First-principles data

According to r2SCAN+rVV10, Mg2SiS4 in I-42m has a cell volume per atom of 23.0 Å³ per atom.
According to GGA-PBE, CeAuIn in P-62m has a cell volume per atom of 24.9 Å³ per atom. When CeAuIn (P-62m) is measured, the volume is 24.27 Å³/atom (diffraction).
According to GGA-PBE, LaCuZnP2 in P3m1 has a cell volume per atom of 19.5 Å³ per atom.
According to r²SCAN, LiRuB in Pbcm has a cell volume per atom of 12.6 Å³ per atom.